Simulation summary

At the vdW-DF level, NbOS (No. 31) shows a density of states within about 0.2 eV of the Fermi energy of 0.487 states/eV per atom.
According to LDA, NbS (No. 187) has a density of states within about 0.2 eV of the Fermi energy of 0.625 states/eV per atom and an average electron speed at the Fermi level of 5.629 10⁵ m/s.
According to PBEsol, Li4Ag2ZnGa (R3m) has a density of states within about 0.2 eV of the Fermi energy of 0.312 states/eV per atom.
At the PBE level, CoNiGeSi (Pm) (+4.5% shear strain between [001] and [010]) shows a density of states within about 0.2 eV of the Fermi energy of 0.382 states/eV per atom.
According to PBEsol, CaCu5-type SrCu5 (-3% biaxial strain in the (0001) plane) has a density of states within about 0.2 eV of the Fermi energy of 0.463 states/eV per atom and an average in-plane stress (tensile positive) of -3.723 GPa.
Experiment gives Sn (Fd-3m) a C11 of 69 GPa (inelastic neutron scattering), a C12 of 29 GPa (diamond) and a C44 of 36.2 GPa (gray tin, 300 K). Experiment gives Sn (I41/amd) a shear modulus of 18 GPa and a Young's modulus of 55 GPa (polycrystal, rolled). At the PW91 level, α-Sn (Fd-3m) shows a density of states within about 0.2 eV of the Fermi energy of 0.082 states/eV per atom, a Voigt–Reuss–Hill shear modulus of 20.61 GPa, a polycrystalline Young's modulus (Hill) of 52.11 GPa, a stiffness matrix element C11 of 56.16 GPa, a stiffness matrix element C12 of 27.16 GPa and a stiffness matrix element C44 of 26.08 GPa.
According to PBEsol, RuNiAg (Fmm2) has a density of states within about 0.2 eV of the Fermi energy of 1.545 states/eV per atom, an average electron speed at the Fermi level of 2.435 10⁵ m/s, a spin polarisation near the Fermi level of -19.10 % and a maximum local spin moment of 0.548 μB.
At the PBEsol level, ordered Hf0.5Ti0.5GeSi (No. 22) (+1.2% biaxial strain in the (001) plane) shows a density of states within about 0.2 eV of the Fermi energy of 0.347 states/eV per atom, an E_strained − E_unstrained of 3.744 meV per atom and an average in-plane stress (tensile positive) of 3.100 GPa.